Computed values

Measurements on Co (Fm-3m) find a volume of 11.17 Å³/atom (diffraction). We ran PBEsol on Co (space group R$\bar{3}$m, #166) and found that its volume is 10.3 Å³/atom. We ran MACE-MPA-0 (machine-learned potential) on CuCa$_2$PbSi$_2$O$_8$ (space group P$\bar{3}$m1, #164) and found that its volume is 12.6 Å³/atom. When AuKH$_2$S$_2$ (space group Pm, #6) is calculated with r²SCAN, the volume is 19.9 Å³/atom. As measured, unstrained MgTa2O6 (P42/mnm) has a volume of 11.38 Å³/atom (diffraction). We ran HSE06 on MgTa$_2$O$_6$ (magnesium tantalum oxide) (space group P4$_2$/mnm, #136) ((001) plane strained biaxially by -4.5%) and found that its volume is 10.7 Å³/atom. We ran PET-MAD-S 1.6 (machine-learned potential) on RuPd$_3$Ge$_4$ (ruthenium palladium germanide) (space group Pm, #6) ((001) plane strained biaxially by +2%) and found that its volume is 16.1 Å³/atom. When ZrTiC2 (space group P-3m1) is calculated with r²SCAN, the volume is 11.6 Å³/atom. We ran r²SCAN on PtSi$_4$ (platinum silicide) (space group Ccce, #68) (at 2.5 GPa) and found that its volume is 15.0 Å³/atom. When the Y-Hf-Rh compound Y$_4$HfRh$_5$ (space group P4/mmm, #123) (+1% [001] uniaxial strain) is calculated with PET-OMat-S (machine-learned potential), the volume is 19.7 Å³/atom. We ran LDA on the Fe-Co compound FeCo$_3$ (space group P4/mmm, #123) (remark: not the ground state; doubtful) and found that its volume is 9.7 Å³/atom. Measurements on CrGa (R-3m) find a volume of 13.78 Å³/atom (diffraction). When the Cr-Ga compound CrGa (space group P2$_1$3, #198) is calculated with PBEsol (remark: not the ground state; doubtful), the volume is 13.1 Å³/atom. When GaSrB$_2$O$_6$ (space group R$\bar{3}$, #148) is calculated with r²SCAN, the volume is 11.4 Å³/atom. When V$_4$GaB (vanadium gallium boride) (space group P4/mcc, #124) is calculated with PBEsol, the volume is 12.1 Å³/atom. When Y$_3$PSb$_2$ (space group P$\bar{3}$m1, #164) ((0001) plane strained biaxially by -0.75%) is calculated with HSE06, the volume is 26.9 Å³/atom. We ran rev-vdW-DF2 on MoS3 (space group Pnma) (+2.4% biaxial strain in the (001) plane) and found that its volume is 24.5 Å³/atom. When Pd$_5$AgP (palladium silver phosphide) (space group P4/mmm, #123) is calculated with LDA, the volume is 14.6 Å³/atom. When SrIrPdO6 (space group P312) is calculated with PBEsol, the volume is 13.9 Å³/atom. When V2WFe (space group Fm-3m) is calculated with MACE-MPA-0 (machine-learned potential), the volume is 13.4 Å³/atom. When ZnAl3AsSe4 (space group P1) is calculated with HSE06, the volume is 24.0 Å³/atom. When Be$_2$Cd$_5$S$_6$Se (space group R3m, #160) is calculated with PBEsol, the volume is 22.1 Å³/atom. When Ba2CdSeO6 (space group Fm-3m) is calculated with PBEsol, the volume is 13.5 Å³/atom. When the Fe-Pt compound FePt$_5$ (space group C2/m, #12) ((100) plane strained biaxially by +1%) is calculated with PBEsol, the volume is 14.7 Å³/atom. We ran MS-PBEl on the Ti-Ru-Rh compound Ti$_6$RuRh (space group I4/mmm, #139) and found that its volume is 15.9 Å³/atom. When Si2H2Cl4 (space group P21/c) is calculated with MACE-MPA-0+D3(BJ) (machine-learned potential), the volume is 24.4 Å³/atom. Experimentally, C22H12N2O2S (P-1) at ambient pressure has a volume of 10.21 Å³/atom (173 K, diffraction). We ran rVV10 on C$_{22}$H$_{12}$N$_2$O$_2$S (space group P$\bar{1}$, #2) (at 4 GPa) and found that its volume is 8.5 Å³/atom.